Computed values

* hexagonal TiAl (titanium aluminide) in P-6m2, -2% (0001) biaxial strain: LDA D(E) averaged from about 0.2 eV below to about 0.2 eV above E_F 1.068 states/eV per atom, mean Fermi velocity ⟨v_F⟩ 3.251 10⁵ m/s, direction-averaged in-plane stress σ_ip (positive for tension) -4.947 GPa
* Rh in Fm-3m: PBEsol D(E) averaged from about 0.2 eV below to about 0.2 eV above E_F 1.350 states/eV per atom, mean Fermi velocity ⟨v_F⟩ 5.914 10⁵ m/s, VRH shear modulus G 180.9 GPa, VRH Young's modulus 452.6 GPa, elastic stiffness coefficient c11 486.5 GPa, elastic stiffness coefficient c12 211.4 GPa; vs measured: shear modulus 150 GPa (fcc, 293 K), Young's modulus 380 GPa (fcc, sample of hardness 135 HB), C11 413 GPa (fcc, 300 K), C12 194 GPa (fcc, 300 K)
* rhombohedral HfTi₆C₇ in R-3m, -1.5% (0001) biaxial strain: GFN1-xTB (tight binding) strain energy 6.943 meV/atom, direction-averaged in-plane stress σ_ip (positive for tension) -7.731 GPa
* orthorhombic ordered Ga₀.₂Al₀.₈As in Imm2, [001] axis strained uniaxially by +0.5%: LDA static k value 12
* TaSe2 in P63/mmc: PBE+D3(BJ) volume 21 Å3/atom; vs measured: volume 21.58 Å³/atom (diffraction)
* GeO (germanium monoxide), two-dimensional (2D) nanosheet: WC valence band maximum below the vacuum level 5.5 eV
* hexagonal KBeSb in P6₃/mmc: PET-MAD-S 1.6 (machine-learned potential) bulk modulus 33 GPa
* CrB-type strontium monosilicide: PBEsol D(E) averaged from about 0.2 eV below to about 0.2 eV above E_F 0.370 states/eV per atom, mean Fermi velocity ⟨v_F⟩ 4.130 10⁵ m/s
* TaNbN2 in Pmm2, +4.5% shear strain between [100] and [001]: WC D(E) averaged from about 0.2 eV below to about 0.2 eV above E_F 0.073 states/eV per atom
* hexagonal close-packed titanium, -1% (0001) biaxial strain: MEAM (force field) lowest zone-centre optic mode frequency (negative when imaginary) 129.6 cm⁻¹
* ScInTe2Se in P2/m: PBEsol volume 27 Å3/atom
* monoclinic AuBiTe₂O₈ in P2: HSE06 (remark: doubtful: the cell's symmetry or starting geometry may have kept it from a lower structure) theoretical E_g^dir 2.059 eV
* In8Te2Se3S3 in Pm, +1% biaxial strain in the (001) plane: PBE+D3(BJ) volume 30 Å3/atom
* tetragonal Bi₂RuVO₆ in P4/mmm: CHGNet 0.3.0 (machine-learned potential) (remark: without LO-TO splitting) maximum zone-center phonon frequency (no LO-TO splitting) 707 cm⁻¹
* rhombohedral Zn₇S₄Se₃ in R3m: PBEsol a-axis length 3.869 angstrom, unit-cell edge length c 66.59 angstrom, crystal density 4.747 g cm⁻³, average nearest-neighbor distance 2.350 angstrom
* trigonal ordered Si₀.₅Ge₀.₅ in P3m1: Tersoff (force field) VRH shear modulus G 56.36 GPa, VRH Young's modulus 138.8 GPa, elastic stiffness coefficient c11 166.5 GPa, elastic stiffness coefficient c12 52.40 GPa, elastic stiffness coefficient c13 39.87 GPa, elastic stiffness coefficient c33 178.8 GPa
* monoclinic In₄SSeTe₄ in C2/m, under an applied pressure of 4 GPa: PBE+D3(BJ) a-axis length 18.03 angstrom, b 4.065 angstrom, unit-cell edge length c 7.026 angstrom, crystal density 7.028 g cm⁻³, average nearest-neighbor distance 2.834 angstrom, mean In-site bond distance (CN = 6) 2.852 angstrom
* cubic KO₄Cl in F-43m, under an applied pressure of 4.5 GPa: PBE volume 16 Å3/atom; vs measured: KO4Cl (F-43m) at ambient pressure: volume 17.37 Å³/atom (diffraction)
* tetragonal SrPbNb₂O₆ in I-42m: RPBE (remark: doubtful: it includes the strain energy of another functional's geometry) formation enthalpy -2.2 eV per atom
* PtAg3 in Pm-3m: SevenNet-0 (machine-learned potential) lowest zone-centre optic mode frequency (negative when imaginary) 103.5 cm⁻¹
* CuPt-ordered In₀.₅Ga₀.₅Sb: CHGNet 0.3.0 (machine-learned potential) lowest zone-centre optic mode frequency (negative when imaginary) 25.36 cm⁻¹
* rhombohedral In₂GaAlP₄ in R3m, +2.4% strain along [11-20], no Poisson relaxation: PBE theoretical E_g^dir 0.648 eV
* Y4AsO4Cl in P2/m, +0.5% uniaxial strain along [010]: r2SCAN volume 17 Å3/atom
* monoclinic NaVO₂ in C2/m, -0.5% (001) biaxial strain: PBEsol maximum first-shell bond length around oxygen 2.046 angstrom, out-of-plane strain ε_⊥ for the (001) orientation 0.302 %